Simulation summary

compound	space group	case	method	remark	result	observed
PtNiGeSi	P21/m	-	PET-OMat-S (machine-learned potential)	-	G_Hill 57.03 GPa; E_VRH 150.9 GPa	-
α-BiB₃O₆	-	-	DFT (PBE)	-	calculated max. energy gap near EF 3.893 eV; calculated energy of the lowest unoccupied state relative to the highest occupied state 3.893 eV	band gap 4.55 eV (single crystal)
BaSr₂Ti₂SnO₉	P3m1, #156	-	DFT (PBE)	-	cell length a 5.686 Å; lattice constant c 6.981 Å	-
Ga₂Al₂P₃As	Pmm2, #25	-	GFN1-xTB (tight binding)	-	average volume per atom 22.0 Å³ per atom	-
K₆BiSbS₈	Cm, #8	Sr_K (site 1 of 4), 16.7% Sr-doped	PBE+D3	-	net spin magnetic moment per cell 0.995 Bohr magnetons; maximum site-projected spin moment 0.131 Bohr magnetons	-
W₂Ni₃Si	P6₃/mmc, #194	-	r2SCAN meta-GGA	doubtful: it includes the strain energy of another functional's geometry	enthalpy of formation -0.29 eV atom⁻¹	-
HfZrTiN₃	C2, #5	B_N (site 2 of 3), sublattice concentration 1/15	r2SCAN meta-GGA	-	substitution energy E_sub 2.23 eV	-
ScHf₃Al₁₂	P4mm, #99	In_Al (site 7 of 8), sublattice concentration 1/24	DFT (PBE)	-	near-Fermi-level density of states (DOS, window half-width ≈ 0.4 eV) 0.289 states/eV per atom	-